Simulation summary

We ran r2SCAN on PbSnSTe (Pmmn) and found that its a-axis length is 4.343 Å, its b lattice parameter is 6.223 Å, its lattice parameter c is 8.730 Å, its crystallographic density D<sub>x</sub> is 6.834 g/cm^3, its average distance from each atom to its closest neighbor is 2.978 Å and its smallest interatomic separation is 2.858 Å. When substitutional vanadium on the Ta site in TaCuS<sub>2</sub> (P6<sub>3</sub>mc) (1 out of 8) is calculated with PBE, the a-axis length is 3.366 Å, the lattice parameter c is 13.30 Å, the average nearest-neighbor distance at the 6-coordinate dopant site is 2.439 Å and the per-atom volume change ΔV/V<sub>0</sub> is -0.870 %. We ran r2SCAN on O substituting for N (next to 4 Ta and 2 W) in Ta3VW2N6 (Pmm2) (16.7% O) and found that its a-axis length is 2.893 Å, its b lattice parameter is 8.631 Å, its lattice parameter c is 4.988 Å, its average nearest-neighbor distance at the 6-coordinate dopant site is 2.265 Å and its per-atom volume change ΔV/V<sub>0</sub> is 0.907 %. When the point defect Pb<sub>Sc</sub> in a sheet of GeSc<sub>2</sub>Te<sub>4</sub> (1 out of 8) is calculated with PBEsol, the a-axis length is 4.136 Å, the vertical distance between the top and bottom atoms is 10.39 Å, the average nearest-neighbor distance at the 6-coordinate dopant site is 3.157 Å and the areal strain based on area per atom is 1.327 %. We ran PBE on InAl2P3 (P3m1) and found that its a-axis length is 3.995 Å and its lattice parameter c is 9.807 Å. We ran PBEsol on TaW<sub>2</sub>Mo<sub>3</sub> (Cmm2) and found that its a-axis length is 3.160 Å, its b lattice parameter is 4.489 Å, its lattice parameter c is 13.38 Å, its crystallographic density D<sub>x</sub> is 14.64 g/cm^3, its average distance from each atom to its closest neighbor is 2.710 Å and its smallest interatomic separation is 2.690 Å. When NaH (sodium hydride) (I4/mmm) (ε<sub>biaxial</sub> = +0.5%, strain plane (001)) is calculated with PBEsol, the a-axis length is 3.407 Å and the lattice parameter c is 4.757 Å. We ran PBE on ordered Ga<sub>0.25</sub>Al<sub>0.75</sub>P<sub>0.5</sub>As<sub>0.5</sub> (Pm) and found that its a-axis length is 5.609 Å, its b lattice parameter is 3.975 Å and its lattice parameter c is 7.955 Å. We ran PBEsol on Pd<sub>2</sub>Co<sub>3</sub> (C2/m) and found that its a-axis length is 4.523 Å, its b lattice parameter is 2.608 Å, its lattice parameter c is 10.54 Å, its crystallographic density D<sub>x</sub> is 10.52 g/cm^3, its average distance from each atom to its closest neighbor is 2.518 Å and its mean bond length at the Pd site for 12-fold coordination is 2.614 Å. We ran r2SCAN+D3(BJ) on Bi_Mo (site 1 of 2) in tungsten molybdenum rhenium sulfide WMo2ReS8 (Pmm2, No. 25) (sublattice concentration 1/4) and found that its a-axis length is 3.227 Å, its b lattice parameter is 12.32 Å, its lattice parameter c is 5.632 Å, its average nearest-neighbor distance at the 6-coordinate dopant site is 2.628 Å and its per-atom volume change ΔV/V<sub>0</sub> is 4.507 %. When a nanosheet of ordered Hf<sub>0.5</sub>Zr<sub>0.5</sub>SeTe is calculated with PBE, the a-axis length is 3.866 Å, the average distance from each atom to its closest neighbor is 2.753 Å, the vertical distance between the top and bottom atoms is 3.377 Å, the mean bond length at the Hf site for 6-fold coordination is 2.790 Å and the mean bond length at the Zr site for 6-fold coordination is 2.809 Å. When C substituting for N (next to 6 W) in TaW2N3 (P-6m2) (1 in 12) is calculated with PBE, the a-axis length is 2.910 Å, the lattice parameter c is 8.651 Å, the average nearest-neighbor distance at the 6-coordinate dopant site is 2.181 Å and the per-atom volume change ΔV/V<sub>0</sub> is 0.129 %. We ran PBEsol on V<sub>3</sub>WC<sub>4</sub> (Pm-3m) and found that its a-axis length is 4.190 Å. We ran PBE+D3(BJ) on the point defect N<sub>S</sub> in ordered MoS<sub>0.5</sub>Se<sub>1.5</sub> (P3m1) (1 out of 4) and found that its a-axis length is 3.232 Å, its lattice parameter c is 12.52 Å, its average nearest-neighbor distance at the 3-coordinate dopant site is 2.004 Å and its per-atom volume change ΔV/V<sub>0</sub> is -1.202 %. We ran PBEsol on LiAsSe2 (C2/m) and found that its a-axis length is 7.696 Å, its b lattice parameter is 7.682 Å and its lattice parameter c is 5.567 Å. When TiPdSi2 (P21/m) is calculated with PBEsol, the a-axis length is 4.873 Å, the b lattice parameter is 3.514 Å, the lattice parameter c is 6.900 Å, the crystallographic density D<sub>x</sub> is 5.927 g/cm^3, the average distance from each atom to its closest neighbor is 2.422 Å and the conventional unit-cell parameter β is 93.47 degrees. Measurements on Ca3PbO (Pm-3m) find a = 4.85 Å (single crystal, 295 K, single-crystal X-ray diffraction). When antiperovskite Ca<sub>3</sub>PbO is calculated with r2SCAN, the a-axis length is 4.846 Å. We ran PBE+D3(BJ) on the point defect Br<sub>S</sub> (site 3 of 3) in NbMoS<sub>3</sub>Se (P3m1) (1 out of 12) and found that its a-axis length is 3.258 Å, its lattice parameter c is 12.28 Å, its average nearest-neighbor distance at the 3-coordinate dopant site is 2.650 Å and its per-atom volume change ΔV/V<sub>0</sub> is 1.437 %. We ran LDA on InSc2N3 (I4/mmm) and found that its a-axis length is 3.175 Å, its lattice parameter c is 13.57 Å, its crystallographic density D<sub>x</sub> is 5.987 g/cm^3, its average distance from each atom to its closest neighbor is 2.199 Å and its mean bond length at the In site for 6-fold coordination is 2.274 Å. When CdHgS2 (R3m) is calculated with PBEsol, the a-axis length is 4.142 Å and the lattice parameter c is 20.23 Å. When CuBrI (P-4m2) is calculated with PBE+D3(BJ), the a-axis length is 3.816 Å and the lattice parameter c is 11.71 Å. We ran PBEsol on the point defect Ge<sub>Si</sub> in FeB-type titanium monosilicide (with 12.5% germanium) and found that its a-axis length is 6.479 Å, its b lattice parameter is 3.638 Å, its lattice parameter c is 4.982 Å, its average nearest-neighbor distance at the 9-coordinate dopant site is 2.596 Å and its per-atom volume change ΔV/V<sub>0</sub> is 0.926 %. We ran PBEsol on ordered Ga<sub>0.5</sub>Al<sub>0.5</sub>P<sub>0.5</sub>Sb<sub>0.5</sub> (P3m1) and found that its a-axis length is 4.087 Å and its lattice parameter c is 6.778 Å. We ran PBEsol on the point defect Cl<sub>N</sub> (next to 6 Ti) in Ti<sub>3</sub>CrN<sub>4</sub> (Pm-3m) (with 25% chlorine) and found that its a-axis length is 4.392 Å, its average nearest-neighbor distance at the 6-coordinate dopant site is 2.241 Å and its per-atom volume change ΔV/V<sub>0</sub> is 16.34 %.